Simulation summary

crystal	space group	case	theory	remark	result	expt.
La2ScFeO6	No. 148	at 5 GPa	DFT (r2SCAN)	doubtful: the run may have ended in a false, metastable or unconverged electronic or spin state	net magnetic moment 0.30 μB per atom	-
Sn2LaTaO6	No. 148	-	MACE-MPA-0+D3(BJ) (machine-learned potential)	-	elastic constant C44 40.42 GPa	-
ordered Cd0.5Zn0.5Te0.5Se0.5	No. 24	-	revTPSS	-	calculated smallest direct gap 0.922 eV	-
TiNbAlC	P-3m1	-1.2% uniaxial strain along [1-100]	DFT (PBEsol)	-	calculated band gap 0.00 eV	-
ordered Ta0.25Nb0.75S2	No. 10	-1.5% biaxial strain in the (001) plane	DFT (PBEsol)	-	longest distance from Nb to its first shell of neighbours 2.489 Å; strain normal to the (001) plane 1.526 %	-
TiSn3S4Se4	No. 12	+2.4% uniaxial strain along [001]	DFT (PBEsol)	-	volume 24.0 Å³ per atom	-
AgTlTe	No. 62	-	DFT (PBEsol)	-	volume 26.8 Å³ per atom	volume = 27.44 Å³/atom (diffraction)
W2Mo8Ru4Co	No. 136	-	DFT (PBE)	-	lattice constant a 9.546 Å; lattice constant c 4.940 Å	-
ordered In0.25Ga0.75Se0.5S0.5	No. 156	+3.6% biaxial strain in the (0001) plane	PBE+D3(BJ)	-	energy relative to the unstrained cell 18.83 meV/atom; mean in-plane stress, positive in tension 3.349 GPa	-
ordered Mg0.5Zn0.5O	No. 156	at 2.5 GPa	DFT (PBEsol)	without LO-TO splitting	highest zone-center phonon frequency 553 cm⁻¹	-
Li3As	No. 194	on the lattice of Li3Sb	GW (G0W0@PBEsol)	-	calculated smallest direct gap 1.695 eV	-
Hg2Zn2S3Se	P3m1	-	DFT (PBEsol)	without LO-TO splitting	highest zone-center phonon frequency 328 cm⁻¹	-
ordered Sn0.25Si0.75C	No. 215	-0.5% biaxial strain in the (111) plane	DFT (PBE)	-	hole mass (harmonic mean over directions) 0.609 m_e; energy relative to the unstrained cell 0.943 meV/atom; mean in-plane stress, positive in tension -2.438 GPa	-
Mg3Al2N4	No. 15	-0.75% biaxial strain in the (010) plane	DFT (PBEsol)	without LO-TO splitting	highest zone-center phonon frequency 793 cm⁻¹	-
InGa2As3	P63mc	-	PET-OMat-S (machine-learned potential)	-	bulk modulus 54 GPa	-
GeSi3O8	C2	-1.6% uniaxial strain along [100]	DFT (r2SCAN)	-	calculated band gap 5.33 eV	-